Task: estimate the GFN1-xTB (tight binding) result for cubic InN.
Answer: Vickers hardness (empirical estimate) 4.651 GPa, longitudinal speed of sound in a polycrystal 4.393 km/s, transverse speed of sound in a polycrystal 2.239 km/s and elastic Debye temperature 288.2 K
In experiments on InN (P63mc), the nanoindentation hardness is 8.8 GPa (295 K, nanoindentation on the basal faces) and the Debye temperature is 660 K (calorimetric, fit over narrow temperature range, heat capacity Debye fit).

Q: What does DFT-PBEsol give for cubic Ga4P3N (P-43m)?
A: The Vickers hardness (empirical estimate) is 8.737 GPa, the longitudinal speed of sound in a polycrystal is 6.229 km/s, the transverse speed of sound in a polycrystal is 3.567 km/s and the elastic Debye temperature is 453.5 K.